First-principles data

With r²SCAN, we obtain for NaTlO (space group P63mc) (-0.5% biaxial strain in the (0001) plane) a cell volume per atom of 20 A^3/atom.
Calculations on SiO2 (space group P1) with BKS (force field) yield a cell volume per atom of 18 A^3/atom. Measurements on it find a volume of 14.74 Å³/atom (diffraction).
With PET-OMat-S (machine-learned potential), we obtain for In6AlP2As5 (space group Cm) a cell volume per atom of 28 A^3/atom.
Calculations on Mg3P2 (space group P-3m1) with r²SCAN yield a cell volume per atom of 19 A^3/atom. In experiments on Mg3P2 (Pn-3m), the volume is 20.75 Å³/atom (diffraction).
With SevenNet-0+D3(BJ) (machine-learned potential), we obtain for CdI2-type MgI2 a cell volume per atom of 34 A^3/atom. Experimentally, MgI2 (P-3m1) has a volume of 34.18 Å³/atom (150 K, diffraction).
Calculations on cubic perovskite NbSrO3 (space group Pm-3m) (ε_biax = -2.25% in the (110) plane) with PBEsol yield a cell volume per atom of 13 A^3/atom. Measurements on unstrained NbSrO3 (Pnma) find a volume of 13.07 Å³/atom (diffraction).
Calculations on Sn2Si3 (space group Cm) (ε_biax = +1% in the (001) plane) with PBEsol yield a cell volume per atom of 26 A^3/atom.
Calculations on Ga4AlP2As3 (space group R3m) with LDA yield a cell volume per atom of 21 A^3/atom.
With PBE+U, we obtain for SnEu2Li2 (space group Fdd2) a cell volume per atom of 29 A^3/atom.
Calculations on Mo4IrPt2Ag (space group Pmm2) with MACE-MPA-0 (machine-learned potential) yield a cell volume per atom of 15 A^3/atom.
With r2SCAN+SOC, we obtain for NbN (space group Fm-3m) a cell volume per atom of 11 A^3/atom. When NbN (Fm-3m) is measured, the volume is 10.57 Å³/atom (diffraction).
Calculations on Sr8K2Si3S5 (space group Fmm2) (at 0.5 gigapascals) with r²SCAN yield a cell volume per atom of 30 A^3/atom.
Calculations on Ag3Ca3As2P (space group P-6) with PET-OMat-S+D3(BJ) (machine-learned potential) yield a cell volume per atom of 20 A^3/atom.
Calculations on TiSnSi2O8 (space group P3) (P3 order with 25% unlike pairs) with PBE yield a cell volume per atom of 20 A^3/atom.
Calculations on Ni3PtRu3Ge4 (space group P3m1) (ε_biax = -1.5% in the (0001) plane) with MACE-MPA-0 (machine-learned potential) yield a cell volume per atom of 14 A^3/atom.
With vdW-DF-cx, we obtain for HfSiC2 (space group R3m) a cell volume per atom of 13 A^3/atom.
With r2SCAN+rVV10, we obtain for zinc-blende GaAs a cell volume per atom of 23 A^3/atom. As measured, GaAs (F-43m) has a volume of 22.59 Å³/atom (diffraction).
Calculations on TaLuO4 (space group Pmn21) with r²SCAN yield a cell volume per atom of 21 A^3/atom. Experiment gives TaLuO4 (P2/c) a volume of 11.92 Å³/atom (diffraction).
With LDA, we obtain for Ni3CoGeSi3 (space group Pm) (ε_biax = +3% in the (010) plane) a cell volume per atom of 12 A^3/atom.
With PBE, we obtain for SrSnPb2 (space group P4/mmm) (at 1.5 GPa) a cell volume per atom of 30 A^3/atom.
With PET-OMAD-S (machine-learned potential), we obtain for Sn6Re6Lu (space group P6/mmm) (ε_biax = -1.2% in the (0001) plane) a cell volume per atom of 18 A^3/atom.
Calculations on zinc-blende CdTe (space group F-43m) with PBE yield a cell volume per atom of 36 A^3/atom. In experiments on it, the volume is 34.01 Å³/atom (diffraction).
Calculations on Re2NbTa (space group C2/m) with PBEsol yield a cell volume per atom of 16 A^3/atom.
With PET-OMAD-S (machine-learned potential), we obtain for Nb2WC3 (space group P-3m1) a cell volume per atom of 11 A^3/atom.
Calculations on CoMnF4 (space group Cmm2) with PBE yield a cell volume per atom of 13 A^3/atom.
Calculations on cubic Hf3N4 (space group I-43d) with PBE yield a cell volume per atom of 11 A^3/atom. Measurements on it find a volume of 10.75 Å³/atom (diffraction).
Calculations on AlB3N4 (space group P-6m2) (at 2 gigapascals) with rev-vdW-DF2 yield a cell volume per atom of 9 A^3/atom.
With PBEsol, we obtain for NiAs-type SnCu (space group P63/mmc) (at 9 GPa) a cell volume per atom of 17 A^3/atom. When SnCu (P63/mmc) at ambient pressure is measured, the volume is 19.33 Å³/atom (diffraction).
Calculations on Ag2AuRu (space group Pmm2) with PET-OMat-S (machine-learned potential) yield a cell volume per atom of 17 A^3/atom.
Calculations on Sn5Ge (space group F222) (ε_biax = -3% in the (001) plane) with PBEsol yield a cell volume per atom of 25 A^3/atom.
With PBE, we obtain for NbLaBa2S6 (space group C2/m) a cell volume per atom of 27 A^3/atom.
Calculations on Pt2Si (space group I4/mmm) with r²SCAN yield a cell volume per atom of 15 A^3/atom. Experimentally, it has a volume of 15.49 Å³/atom (diffraction).